CaBPO5 (P3221): theory against experiment

### Highest zone-center phonon (calculated without LO-TO splitting)
| source | value | notes |
|---|---|---|
| MACE-MPA-0 (machine-learned potential) | 1170 cm⁻¹ | calculated |
| measured | 1230 cm⁻¹ | powder, FTIR absorption |

### Lattice constant c
| source | value | notes |
|---|---|---|
| r2SCAN | 6.727 Å | calculated |
| measured | 6.612 Å | trigonal |
| measured | 6.616 Å | powder X-ray diffraction |

### Lattice constant a
| source | value | notes |
|---|---|---|
| r2SCAN | 6.625 Å | calculated |
| measured | 6.684 Å | trigonal |
| measured | 6.68 Å | trigonal |